Computed values

According to PET-OMat-S (machine-learned potential), CN<sub>3</sub>NbZr<sub>3</sub> (No. 25) has an atomic volume of 12.0 A^3/atom.

At the r2SCAN meta-GGA level, Mo<sub>5</sub>Ta<sub>3</sub> (No. 229) shows an atomic volume of 16.4 A^3/atom.

At the HISS level, C<sub>4</sub>Fe<sub>4</sub>LaSr<sub>3</sub> (No. 107) shows an atomic volume of 17.8 A^3/atom.

At the revTPSS level, BPTi<sub>2</sub> (No. 194) shows an atomic volume of 13.2 A^3/atom.

According to mBEEF, AgCuFr<sub>2</sub>Te<sub>4</sub>Ti (No. 21) has an atomic volume of 36.3 A^3/atom.

In the lab, NbO2 (I41/a) at ambient pressure shows a volume of 11.72 Å³/atom (diffraction). At the DFT (PBEsol) level, rutile NbO<sub>2</sub> (No. 136) (under an applied pressure of 2.5 GPa) shows an atomic volume of 11.5 A^3/atom.

At the MACE-MPA-0 (machine-learned potential) level, Mg<sub>2</sub>S<sub>5</sub>SeZn<sub>4</sub> (No. 156) shows an atomic volume of 21.8 A^3/atom.

At the DFT (PBEsol) level, HfAu4Zn (P-1) shows an atomic volume of 17.1 A^3/atom.

Experiment gives MgTe (P63mc) a volume of 32.42 Å³/atom (diffraction). At the r2SCAN meta-GGA level, wurtzite MgTe (P63mc) shows an atomic volume of 33.7 A^3/atom.

According to HSE06 hybrid DFT, L12 Al<sub>3</sub>Ti (No. 221) (+1% biaxial strain parallel to (001)) has an atomic volume of 15.7 A^3/atom.

According to HSE06 hybrid DFT, GeNa<sub>2</sub>PbS<sub>4</sub> (No. 121) has an atomic volume of 24.4 A^3/atom.

At the DFT (PBEsol) level, Fe<sub>3</sub>PbSn<sub>2</sub> (No. 38) shows an atomic volume of 17.9 A^3/atom.

As measured, unstrained BiNbO4 (P-1) has a volume of 13.55 Å³/atom (diffraction). According to DFT (PBEsol), BiNbO<sub>4</sub> (No. 36) (uniaxial [010] strain of +0.75%) has an atomic volume of 13.8 A^3/atom.

At the DFT (PBEsol) level, GeO<sub>4</sub>Ti (No. 88) shows an atomic volume of 9.4 A^3/atom.

At the DFT (PBEsol) level, SnSr<sub>4</sub>Te<sub>5</sub> (No. 166) shows an atomic volume of 35.2 A^3/atom.

At the AM05 level, K4SiGeP4 (I222) shows an atomic volume of 27.8 A^3/atom.

At the PET-OMAD-S (machine-learned potential) level, K2MgCdAs2 (P-4m2) shows an atomic volume of 26.4 A^3/atom.

According to HSE06+D3(BJ), Sb<sub>2</sub>TeZn (No. 160) has an atomic volume of 29.4 A^3/atom.

According to HSEsol, Cl<sub>6</sub>MgW (No. 148) has an atomic volume of 21.9 A^3/atom.

At the r2SCAN+D3(BJ) level, Ga<sub>4</sub>La (No. 139) shows an atomic volume of 20.2 A^3/atom.

According to DFT-LDA, In2SiO (R-3m) has an atomic volume of 18.5 A^3/atom.

At the revTPSS level, MgSn<sub>3</sub>Sr (No. 119) shows an atomic volume of 29.1 A^3/atom.

At the r2SCAN meta-GGA level, BaEu<sub>4</sub>Y (No. 123) (remark: doubtful: it relaxed to a cell whose proportions differ from the given one's by over 8%) shows an atomic volume of 44.8 A^3/atom.

At the rev-vdW-DF2 level, Hf2SnSe6 (P-3m1) shows an atomic volume of 26.0 A^3/atom.

In the lab, Zr3Au (Pm-3n) shows a volume of 20.64 Å³/atom (diffraction). At the HSE06 hybrid DFT level, A15 Zr3Au (Pm-3n) shows an atomic volume of 20.8 A^3/atom.

At the AM05 level, CsLi2F3 (I4/mmm) shows an atomic volume of 13.6 A^3/atom.

At the DFT (PBEsol) level, As<sub>2</sub>Ga<sub>5</sub>P<sub>2</sub>Sb (No. 119) shows an atomic volume of 22.7 A^3/atom.

At the mBEEF level, LaAu4 (I4/mmm) shows an atomic volume of 21.2 A^3/atom.

According to DFT-LDA, Ni4N (Pm-3m) (-2.4% biaxial strain in the (001) plane) has an atomic volume of 9.4 A^3/atom.

According to HSE12s, In<sub>7</sub>Sn<sub>2</sub> (No. 162) (+1.6% biaxial strain parallel to (11-20)) has an atomic volume of 27.3 A^3/atom.

At the r2SCANh level, Sn6Si3Ge (R3m) (+1% uniaxial strain along [11-20]) shows an atomic volume of 28.9 A^3/atom.

At the BEEF-vdW level, AsGaHgS (No. 160) shows an atomic volume of 25.8 A^3/atom.